{"formula": "TiZr2O6 (titanium zirconium oxide)", "sg": "Immm", "case": "P = 6 GPa", "xc": "r2SCANh", "theoretical band gap [eV]": 3.03}
{"formula": "Pb2SeTe", "sg": "P4mm", "case": "-1% uniaxial strain along [001]", "xc": "r²SCAN", "theoretical band gap [eV]": 0.58, "expt.": "unstrained PbSe0.5Te0.5 (alloy, Fm-3m): band gap 0.3 eV (300 K, optical gap)"}